compound; symmetry; case; method; remark; result; experiment
cubic CaSiO3 perovskite; -; uniaxially strained by -1.5% along [001]; TASK; -; theoretical minimum direct band gap 7.524 eV; -
ordered Cd0.5Zn0.5GeAs2; I-4; uniaxially strained by +0.8% along [001]; DFT-HSE06; -; "lattice parameter a 5.818 Å; c-axis length 11.38 Å; density ρ 5.368 g/cm3; average nearest-neighbor distance ⟨dNN⟩ 2.472 Å; smallest first-neighbour distance of cadmium 2.623 Å; longest Cd bond length in the first coordination shell 2.623 Å"; -
Cs2RuCl5Br; I4mm; uniaxially strained by -1.5% along [100]; DFT-PBEsol; -; theoretical energy band gap 0.00 eV; -
TlAgSe; P4/nmm; -; DFT (LDA); -; ΔEf -0.17 eV per atom; TlAgSe (Pnma): formation enthalpy -74.3 kJ/mol (298 K, EMF)
SrHfN2O8; P-3; -; HSE06+BSE; -; "lowest direct exciton binding energy 1.232 eV; lowest bright exciton energy 4.911 eV; RI at 589 nm (incl. excitons) 1.914"; -
ZrCoGe; Pnma; -2% uniaxial strain along [010]; DFT-HSE06; -; "D(E) averaged from about 0.4 eV below to about 0.4 eV above EF 0.453 states/eV per atom; strain-induced change in total energy 4.264 meV/atom; uniaxial stress (tension positive) -4.369 GPa"; -
ScAg3As2O8; C2/m; (100) plane strained biaxially by +0.8%; DFT-HSE06; -; "lattice parameter a 9.041 Å; unit-cell edge length b 5.830 Å; c-axis length 7.311 Å; density ρ 5.586 g/cm3; average nearest-neighbor distance ⟨dNN⟩ 1.843 Å; smallest first-neighbour distance of scandium 2.090 Å"; -
BaRa2Ga3Si3H3; R3; with the lattice vectors of BaRa2Al3Si3H3; DFT-HSE06; -; theoretical energy band gap 1.12 eV; -
Ca2NbBiO6; R3; -; MACE-MPA-0 (machine-learned potential); -; "single-crystal elastic constant C44 36.67 GPa; ν (Hill average) 0.311; longitudinal wave speed cL in a polycrystal 5.198 km s⁻¹; transverse elastic wave velocity in the polycrystal 2.724 km s⁻¹; Debye temperature (elastic) 368.6 K"; -
X2-Y2SiO5; C2/c; +1.5% biaxial strain in the (010) plane; DFT-PBEsol; -; volume 13.6 Å3/atom; unstrained Y2SiO5 (C2/c): volume 13.32 Å³/atom (diffraction)
Sc2AgCu2; I4/mmm; -; DFT-HSE06; -; ΔEf -0.26 eV per atom; -
ScGaInBN4; Pm; -; DFT-HSE06; -; theoretical minimum direct band gap 2.489 eV; -
Zr2Ti3Cr; R-3m; -; DFT (LDA); -; net magnetic moment μ 0.20 μB/atom; -
VCrB2; Amm2; with the lattice vectors of TiVB2; TM; -; "D(E) averaged from about 0.2 eV below to about 0.2 eV above EF 0.623 states/eV per atom; average Fermi velocity 3.067 10⁵ m/s"; -
Pb2CdSnTe4; R3m; uniaxially strained by -0.5% along [0001]; DFT-HSE06; -; uniaxial stress (tension positive) -0.212 GPa; -
CrPt4PdP; P4/mmm; -; DFT-r2SCAN; -; ΔEf -0.42 eV per atom; -
Sc4IrCu2Zn; R-3m; -; PET-OMAD-S (machine-learned potential); -; "polycrystalline shear modulus in the Voigt-Reuss-Hill approximation 45.56 GPa; Hill-averaged Young's modulus 119.0 GPa; single-crystal elastic constant C11 174.1 GPa; single-crystal elastic constant C12 72.50 GPa; single-crystal elastic constant C13 57.77 GPa; single-crystal elastic constant C33 194.1 GPa"; -
MAX-phase V2GaC; -; (0001) plane strained biaxially by -1%; DFT-r2SCAN; -; theoretical energy band gap 0.00 eV; -
In2Ga3Al2P7; R3m; -; optB88-vdW; doubtful: it includes the strain energy of another functional's geometry; ΔEf -0.42 eV per atom; -
Ti3Mo2C2N3; R3m; 8 GPa; AM05; -; D(E) averaged from about 0.2 eV below to about 0.2 eV above EF 0.427 states/eV per atom; -
TaCo4Si5; P4/mmm; -; DFT-HSE06; without LO-TO splitting; highest-frequency Γ mode without LO–TO splitting 453 1/cm; -
Mg6Cd2Zn4Te3S9; Pm; -; DFT-HSE06; -; theoretical energy band gap 1.44 eV; -
NbMoCr3C2; Cm; uniaxially strained by -1% along [001]; DFT-HSE06; -; theoretical energy band gap 0.00 eV; -
LiFeI4; P2/m; -; r2SCAN+rVV10; -; ΔEf -0.88 eV per atom; -
A15 V3Sn; -; (111) plane strained biaxially by -1%; r2SCAN+SOC; doubtful: the average over energy may be far from the value at the Fermi level itself, and can even change the other way; D(E) averaged from about 0.2 eV below to about 0.2 eV above EF 1.395 states/eV per atom; -
Zr2AgNi3In2; P-4m2; -; DFT-r2SCAN; -; K0 141 GPa; -
CaB2S4; I4/m; -; r2SCANh; -; theoretical energy band gap 3.81 eV; -
MnFe2CoNi; Fmm2; -; DFT-HSE06; doubtful: it includes the strain energy of another functional's geometry; ΔEf 0.21 eV per atom; -
ordered PbCdS0.5Se1.5; R3m; -; HISS+SOC; -; theoretical minimum direct band gap 1.609 eV; -
RuAl2; I4/mmm; uniaxially strained by +2% along [110]; WC; -; "optical reflectance for 589 nm light 44.70 %; refractive index n (λ = 589 nm) 4.858; imaginary part of the refractive index at 589 nm 0.905; refractive index n (λ = 193 nm) 2.120; imaginary part of the refractive index at 193 nm 2.964"; -
ZrNiSi3; Cmmm; -; PET-OMat-S (machine-learned potential); -; volume 15.1 Å3/atom; -
Ta6CrMo5; Immm; -; DFT-PBEsol; -; volume 16.0 Å3/atom; -